HSE06 predicts that BaCuSeF(100) surface (No. 129) (6.2 Å thin film) has a calculated bandgap of 2.02 eV. In experiments on bulk BaCuSeF (P4/nmm), the band gap is 3.0 eV (optical measurement). PBEsol predicts that LaAu2GaSn (No. 129) has a calculated bandgap of 0.00 eV. PBEsol gives MnRu4Ir (No. 6) a calculated bandgap of 0.00 eV. M06-2X gives ordered Mg0.25Zn0.75SiN2 (No. 5) a calculated bandgap of 7.49 eV. OFR2 gives Mg2InN (No. 194) a calculated bandgap of 0.00 eV. HSEsol gives Sc2S(10-10) surface (No. 194) (14.8 Å thin film) a calculated bandgap of 0.00 eV. HSE06 predicts that the (11-20) surface of InSnSb (R3m) (4.2 Å film) has a calculated bandgap of 0.00 eV. r²SCAN-L gives Au5Cu (No. 189) a calculated bandgap of 0.00 eV. rev-vdW-DF2 predicts that a free-standing 2D crystal of LiCdI3 (No. 12) (2-layer-thick film) has a calculated bandgap of 2.46 eV. r²SCAN+rVV10 predicts that CaNi2O5 (No. 59) has a calculated bandgap of 0.00 eV. LDA gives PbSnO3 (lead metastannate) (No. 161) a calculated bandgap of 1.74 eV. When PbSnO3 (Fd-3m) is measured, the band gap is 2.8 eV (powder, UV-vis diffuse reflectance). HSE06 predicts that the (010) surface of CsZnAs (C2/m) (6.3 Å film) has a calculated bandgap of 1.36 eV. r2SCAN predicts that BaPdNiZn (R3m) has a calculated bandgap of 0.00 eV. PBEsol predicts that NbVRu2 (No. 123) has a calculated bandgap of 0.00 eV. HSE06 predicts that ordered Hf2Ge0.5Si0.5(101) surface (No. 124) (4.1 Å thin film) has a calculated bandgap of 0.00 eV. LDA gives a thin (111)-oriented layer of PrSn3 (roughly 8 angstroms thick) a calculated bandgap of 0.00 eV.